Simulation summary

PBE predicts that Al2SbAs (space group P-4m2) has a shear modulus (Hill average) of 33.63 GPa, a Young's modulus (Hill average) of 84.29 GPa, a highest zone-centre vibration of the computed cell of 359.7 cm⁻¹, a Poisson's ratio (Hill average) of 0.253, a longitudinal speed of sound in a polycrystal of 5.111 km/s and a transverse speed of sound in a polycrystal of 2.938 km/s.

PET-OMAD-S (machine-learned potential) gives B2 MgAu a shear modulus (Hill average) of 31.75 GPa, a Young's modulus (Hill average) of 84.76 GPa, an elastic constant C11 of 104.0 GPa, an elastic constant C12 of 76.36 GPa, an elastic constant C44 of 54.80 GPa and a highest zone-centre vibration of the computed cell of 259.0 cm⁻¹.

PET-OMAD-S (machine-learned potential) predicts that Os (space group P63/mmc) has a shear modulus (Hill average) of 238.3 GPa, a Young's modulus (Hill average) of 592.3 GPa, an elastic constant C11 of 709.7 GPa, an elastic constant C12 of 232.8 GPa, an elastic constant C13 of 191.1 GPa and an elastic constant C33 of 808.1 GPa. Experiment gives Os (P63/mmc) a shear modulus of 275.2 GPa (single crystal, Hill average of measured single-crystal constants), a Young's modulus of 620 GPa (hexagonal, 298 K), a C11 of 749.5 GPa (single crystal, 300 K), a C12 of 229.9 GPa (single crystal, 300 K), a C13 of 217.8 GPa (single crystal, 300 K) and a C33 of 819.9 GPa (single crystal, 300 K).

PET-OMat-S (machine-learned potential) predicts that tetragonal In2AlP2As (space group I-4m2) has a shear modulus (Hill average) of 32.94 GPa, a Young's modulus (Hill average) of 83.95 GPa, an elastic constant C11 of 113.8 GPa, an elastic constant C12 of 26.66 GPa, an elastic constant C13 of 47.21 GPa and an elastic constant C33 of 88.51 GPa.

EAM (force field) gives face-centered cubic Pt a shear modulus (Hill average) of 42.99 GPa, a Young's modulus (Hill average) of 121.6 GPa, an elastic constant C11 of 264.8 GPa, an elastic constant C12 of 222.5 GPa, an elastic constant C44 of 68.95 GPa and a Poisson's ratio (Hill average) of 0.414. Experimentally, it has a shear modulus of 61 GPa (fcc, commercial purity), a Young's modulus of 170 GPa (polycrystal, wire), a C11 of 347 GPa (fcc), a C12 of 251 GPa (cubic, single crystal, 298 K), a C44 of 76.5 GPa (fcc) and a Poisson's ratio of 0.38 (fcc, commercial purity).

PET-OMat-S (machine-learned potential) predicts that cubic ScN has a shear modulus (Hill average) of 152.5 GPa, a Young's modulus (Hill average) of 363.3 GPa, an elastic constant C11 of 379.3 GPa, an elastic constant C12 of 104.4 GPa, an elastic constant C44 of 163.5 GPa and a Poisson's ratio (Hill average) of 0.191.

PET-OMAD-S (machine-learned potential) gives cubic Zn4TeO3 (space group P-43m) a shear modulus (Hill average) of 24.28 GPa, a Young's modulus (Hill average) of 67.55 GPa, a highest zone-centre vibration of the computed cell of 401.8 cm⁻¹, an energy of mixing from ZnTe and ZnO in the F-43m structure of 237.7 meV/atom, a Poisson's ratio (Hill average) of 0.391 and a longitudinal speed of sound in a polycrystal of 4.723 km/s.

PBEsol predicts that cubic La4As3P (space group Pm-3m) has a shear modulus (Hill average) of 42.86 GPa, a Young's modulus (Hill average) of 107.6 GPa, a highest zone-centre vibration of the computed cell of 179.2 cm⁻¹, an energy of mixing from LaP and LaAs in the Fm-3m structure of 5.615 meV/atom, a Poisson's ratio (Hill average) of 0.255 and a longitudinal speed of sound in a polycrystal of 4.658 km/s.

PBEsol predicts that zinc-blende HgTe has a shear modulus (Hill average) of 14.08 GPa, a Young's modulus (Hill average) of 38.01 GPa, an elastic constant C11 of 52.59 GPa, an elastic constant C12 of 36.82 GPa, an elastic constant C44 of 20.75 GPa and a highest zone-centre vibration of the computed cell of 132.5 cm⁻¹. Experimentally, HgTe (F-43m) has a shear modulus of 14.7 GPa, a Young's modulus of 39.4 GPa (290 K, Hill average from single-crystal stiffnesses), a C11 of 54.8 GPa (zincblende, 290 K), a C12 of 38.1 GPa (zincblende, 290 K) and a C44 of 20.4 GPa (single crystal, 290 K).

PET-OMat-S+D3(BJ) (machine-learned potential) predicts that trigonal ScInN2 (space group P3m1) has a shear modulus (Hill average) of 47.42 GPa, a Young's modulus (Hill average) of 127.3 GPa, an elastic constant C11 of 216.4 GPa, an elastic constant C12 of 114.5 GPa, an elastic constant C13 of 101.4 GPa and an elastic constant C33 of 159.8 GPa.

PET-OMat-S (machine-learned potential) predicts that trigonal TiWN (space group P3m1) has a shear modulus (Hill average) of 111.3 GPa, a Young's modulus (Hill average) of 288.7 GPa, an elastic constant C11 of 408.5 GPa, an elastic constant C12 of 120.7 GPa, an elastic constant C13 of 168.9 GPa and an elastic constant C33 of 406.1 GPa.

PET-OMAD-S (machine-learned potential) gives SrAgP (space group P63/mmc) a shear modulus (Hill average) of 39.18 GPa, a Young's modulus (Hill average) of 96.52 GPa, an elastic constant C11 of 141.1 GPa, an elastic constant C12 of 47.90 GPa, an elastic constant C13 of 27.84 GPa and an elastic constant C33 of 79.19 GPa.

r2SCAN predicts that hexagonal Hf3ZrN4 (space group P-6m2) has a shear modulus (Hill average) of 170.1 GPa, a Young's modulus (Hill average) of 422.3 GPa, an elastic constant C11 of 542.3 GPa, an elastic constant C12 of 151.2 GPa, an elastic constant C13 of 122.3 GPa and an elastic constant C33 of 574.7 GPa.

PBEsol predicts that rock-salt BaTe (space group Fm-3m) has a shear modulus (Hill average) of 17.80 GPa, a Young's modulus (Hill average) of 45.08 GPa, an elastic constant C11 of 78.33 GPa, an elastic constant C12 of 8.99 GPa and an elastic constant C44 of 11.00 GPa.

PBEsol predicts that Sr3Ga3Si2GeH3 (space group R3) has a shear modulus (Hill average) of 44.29 GPa, a Young's modulus (Hill average) of 104.5 GPa, a highest zone-centre vibration of the computed cell of 1124 cm⁻¹, an energy of mixing from SrGaGeH and SrGaSiH in the P3m1 structure of 0.053 meV/atom, a Poisson's ratio (Hill average) of 0.180 and a longitudinal speed of sound in a polycrystal of 4.981 km/s.

PET-MAD-S 1.6 (machine-learned potential) gives hexagonal HfNb3N4 (space group P-6m2) a shear modulus (Hill average) of 181.9 GPa, a Young's modulus (Hill average) of 438.4 GPa, an elastic constant C11 of 497.9 GPa, an elastic constant C12 of 163.2 GPa, an elastic constant C13 of 82.98 GPa and an elastic constant C33 of 574.5 GPa.

PBEsol gives trigonal GaBPSb (space group P3m1) (+3% biaxial strain parallel to (0001)) a shear modulus (Hill average) of 60.60 GPa, a Young's modulus (Hill average) of 142.0 GPa, an elastic constant C11 of 157.4 GPa, an elastic constant C12 of 28.08 GPa and an elastic constant C13 of 16.65 GPa.

PET-OMAD-S (machine-learned potential) predicts that cubic ZnO (space group F-43m) has a shear modulus (Hill average) of 38.53 GPa, a Young's modulus (Hill average) of 106.1 GPa, an elastic constant C11 of 169.4 GPa, an elastic constant C12 of 129.8 GPa, an elastic constant C44 of 59.95 GPa and a Poisson's ratio (Hill average) of 0.376. In experiments on ZnO (P63mc), the Young's modulus is 123.6 GPa (single crystal, 298 K) and the Poisson's ratio is 0.35. In experiments on ZnO (wurtzite, P63mc), the shear modulus is 45 GPa.

PET-OMAD-S (machine-learned potential) gives trigonal B2NP (space group P3m1) a shear modulus (Hill average) of 160.9 GPa, a Young's modulus (Hill average) of 385.8 GPa, an elastic constant C11 of 378.0 GPa, an elastic constant C12 of 81.39 GPa, an elastic constant C13 of 111.0 GPa and an elastic constant C33 of 615.3 GPa.

PBEsol predicts that Zn2SeTe (space group R3m) has a shear modulus (Hill average) of 25.73 GPa, a Young's modulus (Hill average) of 67.03 GPa, an elastic constant C11 of 96.35 GPa, an elastic constant C12 of 38.58 GPa and an elastic constant C13 of 33.64 GPa.

PBEsol predicts that trigonal CaGaGeH (space group P3m1) has a shear modulus (Hill average) of 42.86 GPa, a Young's modulus (Hill average) of 102.4 GPa, an elastic constant C11 of 149.9 GPa, an elastic constant C12 of 41.44 GPa and an elastic constant C13 of 22.58 GPa.

PET-OMAD-S (machine-learned potential) predicts that defect chalcopyrite HgGa2S4 has a shear modulus (Hill average) of 22.18 GPa, a Young's modulus (Hill average) of 55.87 GPa, an elastic constant C11 of 56.37 GPa, an elastic constant C12 of 25.42 GPa, an elastic constant C13 of 31.96 GPa and an elastic constant C33 of 58.10 GPa.

PBEsol predicts that hexagonal KZnP (space group P63/mmc) has a shear modulus (Hill average) of 29.30 GPa, a Young's modulus (Hill average) of 71.14 GPa, an elastic constant C11 of 124.4 GPa, an elastic constant C12 of 35.08 GPa and an elastic constant C13 of 10.89 GPa.

PBEsol predicts that hexagonal BaAgAs (space group P63/mmc) has a shear modulus (Hill average) of 32.03 GPa, a Young's modulus (Hill average) of 79.67 GPa, an elastic constant C11 of 114.1 GPa, an elastic constant C12 of 36.43 GPa, an elastic constant C13 of 29.81 GPa and an elastic constant C33 of 65.23 GPa.